Computed values

HSE06 hybrid DFT gives a sheet of LaOI in P4/nmm (2 layers) a calculated energy gap of 4.67 eV. Measurements on bulk LaOI (P4/nmm) find an optical gap of 4.82 eV (powder, diffuse reflectance edge). HSE06@PBE predicts that alpha-calcium fluoride has a calculated energy gap of 9.19 eV. Measurements on it find a band gap of 12.0 eV. HSE06 hybrid DFT predicts that SnO (tin monoxide) in #31 has a calculated energy gap of 2.08 eV. Measurements on SnO (P4/nmm) find a band gap of 0.7 eV (indirect, optical absorption). DFT (PBE) gives ordered In0.25Ga0.5Al0.25As in #160 a calculated energy gap of 0.00 eV.